First-principles data

PBEsol predicts that NbMg (space group Pm-3m, #221) has a volume of 18.2 Å³/atom.
PET-MAD-S 1.6 (machine-learned potential) predicts that rhombohedral lithium niobate (space group R3c, #161) (+1.2% biaxial strain in the (11-20) plane) has a volume of 10.7 Å³/atom. Experiment gives unstrained LiNbO3 (R3c) a volume of 10.63 Å³/atom (293 K, diffraction).
PBEsol predicts that TaSbO5 (space group I4mm, #107) (at 2.5 GPa) has a volume of 18.2 Å³/atom.
PET-MAD-S 1.6 (machine-learned potential) gives B8 aluminum arsenide a volume of 18.2 Å³/atom. When AlAs (F-43m) is measured, the volume is 22.67 Å³/atom (diffraction).
PBEsol gives zinc-blende gallium nitride a volume of 11.4 Å³/atom. Experimentally, GaN (P63mc) has a volume of 11.52 Å³/atom (diffraction).
LDA predicts that carbon (C) (space group R-3m, #166) (-2% biaxial strain in the (0001) plane) has a volume of 8.5 Å³/atom. Experimentally, unstrained C (Fd-3m) has a volume of 5.67 Å³/atom (283 K, diffraction).
GFN1-xTB (tight binding) gives Ga5AlP4As2 (space group P3m1) (+0.8% uniaxial strain along [11-20]) a volume of 23.9 Å³/atom.
GFN1-xTB (tight binding) gives Ga4SbAs2P (space group P-42m, #111) (+1% biaxial strain in the (001) plane) a volume of 25.1 Å³/atom.